When a N_O center in t-ZrO2 (on 1 of 16 sublattice sites) is calculated with GGA-PBE, the net spin magnetisation per cell is 1 μB and the maximum local spin moment is 0.523 μB.
We ran GGA-PBE on a neutral v_Si center (6-fold site) in Ge1 N4 Si2 [Imma, #74] (28-atom supercell, referenced to the pure elements) (remark: doubtful: it includes the strain energy of another functional's geometry) and found that its formation energy E_f is 8.57 eV.
We ran GGA-PBE on a neutral As_In center (site 1 of 6) in As3 In6 P1 Sb2 [P3m1, #156] (calculated in a cell of 36 atoms) and found that its mean outward relaxation of the nearest neighbours around the defect is -0.080 angstrom and its maximum atomic displacement in the host lattice is 0.161 angstrom.
Experiment gives WS2 (R3m) an ionisation energy of 5.74 eV (film, 1 layer). We ran HSE06@PBE on a sheet of WS2 [P63/mmc] (3 layers) and found that its valence band maximum below the vacuum level is 5.33 eV.
When Hf5 N8 Zr1 [R-3m, #166] is calculated with DFT-LDA (remark: doubtful: it includes the strain energy of another functional's geometry), the E_f is -1.97 eV per atom.
When TiCrFe2S4 [P2/m] is calculated with GGA-PBE, the cell volume per atom is 14.6 A^3/atom.
When B2 V3 (100) [P4/mbm, #127] (5.7-Å-thick slab) is calculated with r²SCAN, the E_surf is 4.14 J/m².
When an As_Te center (site 2 of 2) in Cs1 In2 Rb1 Te4 [C2, #5] (on 1 of 16 sublattice sites) is calculated with GGA-PBEsol, the net spin magnetisation per cell is 1 μB and the maximum local spin moment is 0.335 μB.
When Bi1 Na1 S2 [Fdd2, #43] is calculated with GGA-PBE, the cell volume per atom is 24.5 A^3/atom.
Experimentally, MnPdGe (P-62m) has a volume of 15.17 Å³/atom (diffraction). We ran DFT-LDA on MnPdGe [P-62m] and found that its cell volume per atom is 13.7 A^3/atom.
When Al2 Ga1 In2 P5 (11-20) [R3m, #160] (8.0-Å-thick slab) is calculated with revPBE+D3(BJ) (remark: doubtful: it includes the strain energy of another functional's geometry), the E_surf is 1.01 J/m².
When Ge1 N8 Si5 [R-3m, #166] is calculated with GGA-PBEsol, the D_calc is 4.498 g/cm3, the nearest-neighbor distance averaged over all atoms is 1.817 angstrom, the lattice constant a is 5.528 angstrom, the c-axis length is 13.61 angstrom, the average distance from Si to its 4 nearest neighbors is 1.845 angstrom and the average distance from Ge to its 4 nearest neighbors is 1.952 angstrom.
We ran PBE+D3(BJ) on an As_Se center (site 3 of 5) in Mo3 S3 Se5 W1 [P3m1, #156] (with 6.67% arsenic) and found that its theoretical largest gap near EF is 0.608 eV and its theoretical highest occupied to lowest unoccupied eigenvalue gap is 0.000 eV.
When a (001) film of Fe4Ni (about 7 Å thick, with Mn for the outermost Fe) is calculated with GGA-PBEsol, the theoretical band gap Eg is 0.00 eV.
We ran GGA-PBEsol on a neutral Al-on-N antisite in Ti2AlN [P63/mmc] (32-atom cell, from the pure elements) and found that its formation energy E_f is 8.97 eV.
When Mo1 Si4 W1 (100) [Cmmm, #65] (4.5-Å-thick slab) is calculated with GGA-PBEsol, the nearest-neighbor distance averaged over all atoms is 2.518 angstrom, the height difference between the highest and lowest nuclei in the film is 2.435 angstrom and the closest atom–atom distance is 2.514 angstrom.
When Ag1 Ga1 Se1 Te1 (11-20) [P3m1, #156] (5.8-Å-thick slab) is calculated with DFT-LDA (remark: doubtful: the cells may differ in a second way, such as a distortion that only some of them made, so their differences needn't come from the stated change), the valence band maximum below the vacuum level is 5.54 eV.
We ran GGA-PBEsol on C54 TiGe2 (100) (6.3-Å-thick slab) and found that its nearest-neighbor distance averaged over all atoms is 2.544 angstrom, its height difference between the highest and lowest nuclei in the film is 5.058 angstrom and its closest atom–atom distance is 2.507 angstrom.
When NbW3 [Cmmm] is calculated with GGA-PBEsol, the bulk modulus is 285 GPa.
When Hf4 Se9 Te1 Zr1 [P3m1, #156] is calculated with PBE+D3(BJ), the lattice constant a is 3.730 angstrom and the c-axis length is 30.67 angstrom.
We ran r²SCAN on a (100) film of SnGeSiN4 (about 14 Å thick (on the ordered crystal's own axes), with Hf for the outermost Sn) and found that its valence band maximum below the vacuum level is 4.35 eV.
We ran GGA-PBEsol on Sc substituting for Ti (site 1 of 2) in BaSrTi2O6 [Cm] (1 in 6) and found that its lattice constant a is 5.615 angstrom, its unit cell dimension b is 5.614 angstrom, its c-axis length is 7.940 angstrom, its mean dopant-site bond length (CN = 6) is 2.070 angstrom and its volumetric strain based on volume per atom is 2.185 %.
We ran rev-vdW-DF2 on an isolated sheet of alpha-MoO3 [Pnma, #62] (2L) and found that its energy of cleavage is 0.28 J/m².
We ran PBE+D3(BJ) on a P_Se center in Hf1 S5 Se1 Sn2 [P3m1, #156] (on 1 of 4 sublattice sites) (remark: doubtful: the moment doesn't fit the electron count, so bands are partly filled on this k-mesh) and found that its net spin magnetisation per cell is 0.778 μB and its maximum local spin moment is 0.150 μB.